Calculated properties

formula, space group, case, functional, result, lab value
trigonal TiTa2W3N6 (titanium tantalum tungsten nitride), "P3m1, no. 156", -, HSE06, E_f -0.74 eV/atom, -
tetragonal intermetallic Rh2PtAl3, "P4/mmm, no. 123", -, PBEsol, ρλ along the c-axis 27.46 10⁻¹⁶ Ω m², -
tetragonal In3AlP4 (indium aluminum phosphide), "I-42m, no. 121", -2.4% biaxial strain in the (100) plane, PBEsol, calculated band gap 1.19 eV, "In3AlP4 (alloy, P63mc): band gap 2.05 eV (nanostructure, 300 K, cathodoluminescence)"
pyrochlore-type In2Si2O7, -, -, HSE06, calculated band gap 3.78 eV, -